{"formula": "LaAu(010)", "sg": "Cmcm", "case": "d_slab = 11.4 Å", "xc": "DFT (r2SCAN)", "remark": "doubtful: it includes the strain energy of another functional's geometry", "specific surface energy [J m-2]": 0.77}
{"formula": "FeNiB(010)", "sg": "Ima2", "case": "d_slab = 5.0 Å", "xc": "DFT (PBEsol)", "vacuum work function [eV]": 4.10}
{"formula": "Li2PdGa", "sg": "F-43m", "xc": "DFT (r2SCAN)", "remark": "doubtful: it includes the strain energy of another functional's geometry", "ΔHf [eV per atom]": -0.54}
{"formula": "ordered Zr0.5Hf0.5O2(100)", "sg": "I-4m2", "case": "d_slab = 8.0 Å", "xc": "revPBE", "remark": "doubtful: it includes the strain energy of another functional's geometry", "specific surface energy [J m-2]": 0.81}
{"formula": "FeCo4Ni", "sg": "P3m1", "case": "Ga at the Co position (Ga_{Co}) (site 4 of 4), 6.25% Ga-doped, under +1% (0001) epitaxial strain", "xc": "DFT-LDA", "near-Fermi-level density of states (DOS, window half-width ≈ 0.4 eV) [states/eV per atom]": 1.275, "spin polarization around the Fermi energy [%]": -23.67, "net μ_spin per cell [μB]": 32.71, "largest local spin magnetic moment μ_spin [μB]": 2.089}
{"formula": "W2MoS5Se", "sg": "Cm", "case": "sheet, 2 layers", "xc": "DFT (r2SCAN)", "remark": "doubtful", "ionization potential (IP) [eV]": 5.64}
{"formula": "half-Heusler MnPtSb", "experiment": "volume = 19.81 Å³/atom (diffraction)", "xc": "DFT (PBE)", "mean atomic volume [Å³ per atom]": 20.1}
{"formula": "BN", "sg": "P-6m2", "case": "C at the N position (C_{N}) (site 2 of 2), 1 in every 18 substituted", "xc": "DFT-LDA", "net μ_spin per cell [μB]": 1, "largest local spin magnetic moment μ_spin [μB]": 0.508}
{"formula": "MnPd2", "sg": "Pnma", "case": "neutral missing Pd atom (v_{Pd}) (site 1 of 2), supercell of 24 atoms", "xc": "DFT (r2SCAN)", "average outward relaxation of the first-neighbor shell around the defect [Å]": -0.035, "displacement d_max of the most displaced host atom [Å]": 0.107}
{"formula": "ordered Cd0.5Zn0.5Te", "sg": "R3m", "xc": "PET-OMAD-S (machine-learned potential)", "mean atomic volume [Å³ per atom]": 31.1}
{"formula": "SnGeSb2Te5(010)", "sg": "Cm", "case": "d_slab = 6.1 Å", "xc": "hybrid DFT (HSE06)", "ionization potential (IP) [eV]": 4.57}
{"formula": "K2CdZnBi2(11-20)", "sg": "P-6m2", "case": "d_slab = 9.6 Å", "xc": "DFT (PBE)", "EA [eV]": 3.12}
{"formula": "TaW7N8", "sg": "Pm", "case": "neutral missing W atom (v_{W}) (site 2 of 7), supercell of 32 atoms", "xc": "AM05", "near-Fermi-level density of states (DOS, window half-width ≈ 0.4 eV) [states/eV per atom]": 0.394}
{"formula": "Pb3SnTeS3", "sg": "P4/mmm", "xc": "LDA (VWN)", "remark": "doubtful: it includes the strain energy of another functional's geometry", "E_mix (ref. Pb3SnS4 and Pb3SnTe4, both P4/mmm) [meV/atom]": 38.12}
{"formula": "Ca2SbCl", "sg": "P3m1", "xc": "PET-OMAD-S (machine-learned potential)", "bulk modulus B0 [GPa]": 30}
{"formula": "Na2SeO(110)", "sg": "P4/mmm", "case": "d_slab = 6.2 Å", "xc": "DFT (PBE)", "near-Fermi-level density of states (DOS, window half-width ≈ 0.2 eV) [states/eV per atom]": 0.973}